Computed values

According to r²SCAN, tetragonal LiBa2GaP2H2 (P-4m2) has a formation energy from the elements of -0.86 eV/atom.
At the r2SCAN+U level, 2H-BaMnO3 (P63/mmc) shows a mean atomic volume of 13.7 Å³ per atom. When BaMnO3 (P63/mmc) is measured, the volume is 13.54 Å³/atom (diffraction).
At the HSE06 with spin-orbit coupling where it matters, at 300 K level, trigonal GaGeSe (P3m1) shows a conduction-band DOS effective mass from HSE06 of 0.12 m₀.
According to r2SCAN+rVV10, rhombohedral CsLaCd2Te2S2 (R-3m) has a mean atomic volume of 34.0 Å³ per atom.
At the HSE level, rhombohedral LaBiOSe2 (R-3m) shows a calculated lowest direct bandgap of 1.69 eV and a calculated E_gap with SO coupling of 0.88 eV.
According to r²SCAN, monoclinic Sb2O2(SO4) (C2/c) has a mean atomic volume of 14.2 Å³ per atom.
According to r2SCAN+rVV10, tetragonal Zn2SnAs2I2 (P-4m2) has a theoretical density of 5.23 g/cm^3 and a cohesive energy Ec of 2.70 eV/atom.
At the HSE level, orthorhombic Mg4CdS5 (Cmc2_1) shows a calculated Eg of 3.94 eV.
According to r²SCAN, MgCd2ZnSb4 (P21) has a formation energy from the elements of -0.15 eV/atom.
At the GGA-PBEsol level, tetragonal FeCoNi2 (I4/mmm) shows a mean spin polarization of the phonon-limited electrical conductivity of 88 %, a maximum spin polarization of the phonon-limited current over all directions of 90 %, a magnitude of the mean phonon-limited current spin polarization of 88 % and an electrical resistivity due to phonon scattering at 300 K along the least resistive direction of 1.90 μΩ·cm.
At the r²SCAN level, an orthorhombic ReRuOsB6(1 0 2) slab (Pmn2_1) shows a surface energy γ of 2.84 J m⁻².
At the r²SCAN level, Ta4Fe5Sb4 (P-43m) shows a magnetic moment per atom of 0.15 μ_B/atom.
According to r2SCAN+U, monoclinic LiMoO2 (C2/m) has a magnetic moment per atom of 0.00 μ_B/atom.
At the r²SCAN level, tetragonal LaBiS (P4/nmm) shows a shear modulus μ of 40 GPa and a modulus of elasticity of 99 GPa.
According to strained cells' levels (r2SCAN, without spin-orbit coupling), trigonal YAuTe2 (P3m1) (temperature: 900, bands: hse06, carriers: holes, doping: 19) has a hole deformation potential of 2.3 eV.
At the r2SCAN+rVV10 level, cubic Ba3Sc2Si3Te12 (Ia-3d) shows a theoretical density of 5.10 g/cm^3, an energy above the lowest-energy combination of other phases of 100 meV/atom and a cohesive energy Ec of 3.95 eV/atom.
At the HSE level, orthorhombic KBiF4 (Pnma) shows a calculated lowest direct bandgap of 6.43 eV.
At the r2SCAN+rVV10 level, monoclinic HfS3 (P2_1/m) shows a theoretical density of 5.58 g/cm^3, an energy above the lowest-energy combination of other phases of -39 meV/atom and a cohesive energy Ec of 5.37 eV/atom. When it is measured, the density is 5.7 g/cm³.
At the HSE level, Li2TaNbO4 (Pmma) shows a calculated lowest direct bandgap of 2.66 eV.
According to r²SCAN, a rhombohedral BaPt3(10-17) slab (R-3m) has a work function of 2.47 eV.
At the HSE level, hexagonal W3MoTe8 (P6_3/mmc) shows a calculated lowest direct bandgap of 1.29 eV.
At the r²SCAN level, Ba4Bi3CdO12 (R-3c) shows a formation energy from the elements of -1.98 eV/atom.
According to r2SCAN+rVV10, orthorhombic Bi3TaO7 (C222_1) has a mean atomic volume of 14.7 Å³ per atom.
At the r²SCAN level, CuAuTe (Pnma) shows a mean atomic volume of 20.9 Å³ per atom.